Simulation summary

When Sn substituting for As (site 2 of 3) in Ga6As5Sb (Pmm2) (1 in 20) is calculated with PET-OMAD-S (machine-learned potential), the substitution energy E_sub is 1.26 eV. Experiment gives Ag1 C1 N1 S1 (C2/c) a band gap of 3.4 eV (powder, nanostructure, diffuse reflectance). When a substitutional Se impurity at the S site (SeS) in Ag1 C1 N1 S1 (Pnnm) (6.25% Se doping) is calculated with rev-vdW-DF2, the theoretical largest energy gap near the Fermi level is 2.180 eV and the theoretical E_LUMO − E_HOMO is 2.180 eV. We ran DFT (r2SCAN) on a (110)-oriented surface of tantalum iridium aluminum antimonide Ta2Ir2AlSb (I-42d) (t_film = 8.6 Å) and found that its WF is 4.38 eV. We ran hybrid DFT (HSE06) on the (001) surface of Mg4CuIn (C2/c) (9.9 Å film) and found that its theoretical bandgap energy is 0.00 eV.